Ta2Se (P4/nmm): theory against experiment

Lattice constant c
- calculated, r2SCAN+D3(BJ): 9.913 Å
- calculated, DFT-PBE: 10.61 Å
- calculated, DFT-PBEsol: 9.852 Å
- calculated, DFT (r2SCAN): 10.29 Å
- calculated, rVV10: 10.19 Å
- calculated, PBE+D3(BJ): 9.645 Å
- calculated, r2SCAN+rVV10: 9.982 Å
- experiment: 9.832 Å (diffraction)

Volume
- calculated, vdW-DF: 20.8 Å³/atom
- calculated, PBE+D3(BJ): 18.19 Å³/atom
- calculated, revTPSS: 18.71 Å³/atom
- calculated, DFT (r2SCAN): 19.52 Å³/atom
- calculated, DFT (LDA): 17.96 Å³/atom
- calculated, vdW-DF3-opt1: 18.67 Å³/atom
- calculated, HSE12s+SOC: 19.49 Å³/atom
- calculated, DFT-PBE: 20.31 Å³/atom
- calculated, PET-OMAD-S (machine-learned potential): 19.17 Å³/atom
- calculated, r2SCAN+D3(BJ): 18.68 Å³/atom
- calculated, hybrid DFT (HSE06): 19.5 Å³/atom
- calculated, BEEF-vdW: 19.8 Å³/atom
- calculated, rVV10: 19.76 Å³/atom
- calculated, DFT-PBEsol: 18.53 Å³/atom
- experiment: 18.67 Å³/atom (diffraction)

Band gap
- calculated, DFT (r2SCAN): 0.00 eV
- calculated, DFT (LDA): 0.00 eV
- calculated, WC: 0.00 eV
- calculated, DFT-PBE: 0.00 eV
- calculated, r2SCAN-L: 0.00 eV
- calculated, DFT-PBEsol: 0.00 eV
- calculated, HSE06+D3(BJ): 0.00 eV
- calculated, PBE+D3(BJ): 0.00 eV
- calculated, hybrid DFT (HSE06): 0.00 eV
- calculated, vdW-DF-cx: 0.00 eV
- calculated, MN15-L: 0.00 eV
- calculated, LDA+SOC: 0.00 eV
- calculated, r2SCAN+D3(BJ)+SOC: 0.00 eV
- calculated, vdW-DF3-opt2: 0.00 eV
- experiment: 0 eV (a metal, no gap)